Calculated properties

monoclinic TiVO4 (Pc); r2SCAN meta-GGA (remark: doubtful: it includes the strain energy of another functional's geometry); formation energy from the elements -2.95 eV atom⁻¹
(100)-oriented orthorhombic CdSb2 surface (Pna21), 17.0 Å thick; GGA-PBE; surface formation energy 0.19 J m⁻²
(11-20)-oriented trigonal ordered Ga0.5Al0.5N surface (P3m1), 4.7 Å thick; PET-OMat-S (machine-learned potential); surface formation energy 2.02 J m⁻²
monoclinic NaCuO2 (sodium cuprate(III)) (C2/m), (010) surface plane, 8.3 Å thick; GGA-PBE; average nearest-neighbour interatomic distance 1.876 Å; film thickness (nucleus to nucleus) 7.277 Å; closest atom–atom distance 1.434 Å
A15 Nb3Pb (Pm-3n), Bi_Pb, 1 out of 8; GGA-PBE (remark: doubtful); D(E) averaged from about 0.4 eV below to about 0.4 eV above E_F 0.996 states/eV per atom
(10-10)-oriented L11 PtCu surface, 5.4 Å thick; BLYP (remark: doubtful: it includes the strain energy of another functional's geometry); surface formation energy 1.36 J m⁻²
Ga2O3 (gallium oxide), (100)-oriented slab, thickness ≈ 12 Å, In substituted for the outermost Ga; HSE06 hybrid DFT; ionization potential (IP) 7.78 eV
(100)-oriented monoclinic ordered Mg0.8Zn0.2O surface (C2/m), 8.6 Å thick; GGA-PBEsol; conduction band minimum below the vacuum level 4.22 eV
monoclinic HfPtS4 (C2/m), nanosheet, 1L; rev-vdW-DF2; conduction band minimum below the vacuum level 5.39 eV
(001)-oriented tetragonal NaLuO2 surface (I41/amd), 10.1 Å thick; GGA-PBE; conduction band minimum below the vacuum level 1.47 eV
(100)-oriented tetragonal In2AlSb3 surface (I-4m2), 6.8 Å thick; PBEsol+D3(BJ); conduction band minimum below the vacuum level 4.45 eV
monoclinic Bi2Sb4Se3Te6 (C2/m), nanosheet, 1L; PBE+D3(BJ); average nearest-neighbour interatomic distance 2.980 Å; z_max − z_min of the atomic positions 7.219 Å; unit-cell edge length a 4.191 Å; lattice constant b 21.80 Å
zinc blende cadmium sulfide (F-43m); GGA-PBEsol; average volume per atom 24.7 Å^3/atom; vs lab value: volume = 24.81 Å³/atom (diffraction)
Ba3SrBiSb (Imm2); DFT-LDA; formation energy from the elements -0.96 eV atom⁻¹
(10-10)-oriented trigonal Cu2GaAlO4 surface (P-3m1), 12.6 Å thick; DFT-LDA; surface formation energy 1.07 J m⁻²
monoclinic Si (silicon) (C2/m), v_Si^{×} (site 2 of 4), pure-element reservoirs, 48-atom supercell; MACE-MPA-0 (machine-learned potential); defect formation enthalpy ΔH_f 2.60 eV
tetragonal Fe2AsI (P4mm); rev-vdW-DF2; average volume per atom 19.7 Å^3/atom
(11-20)-oriented trigonal ordered HgS0.5Se0.5 surface (P3m1), 8.5 Å thick; GGA-PBEsol; surface formation energy 0.16 J m⁻²
(10-10)-oriented rhombohedral Al2NP surface (R-3m), 5.4 Å thick; GGA-PBEsol; average nearest-neighbour interatomic distance 2.039 Å; film thickness (nucleus to nucleus) 5.210 Å; closest atom–atom distance 1.797 Å
rhombohedral ordered Sn0.5Si2.5N4 (R-3m); r2SCAN meta-GGA; unit-cell edge length a 5.606 Å; lattice parameter c 14.00 Å
GeSe (germanium selenide), S_Se in a sheet, 1 out of 18; GGA-PBE; calculated maximum bandgap in the neighbourhood of the Fermi energy 1.148 eV; calculated E_gap (HOMO-LUMO) 1.148 eV
(001)-oriented monoclinic CaMgO4 surface (P21/c), 5.2 Å thick; GGA-PBEsol; conduction band minimum below the vacuum level 1.54 eV
HfTi2N3 (I4/mmm), (110) surface, 6.5 Å film; GGA-PBEsol; surface formation energy 1.54 J m⁻²
(11-20)-oriented wurtzite cadmium oxide surface, 5.5 Å thick; SevenNet-0 (machine-learned potential); surface formation energy 0.66 J m⁻²; vs lab value: CdO (Fm-3m): mean surface energy = 0.5 J/m² (rough surface enthalpy from heat of dissolution of powder, heat of solution calorimetry)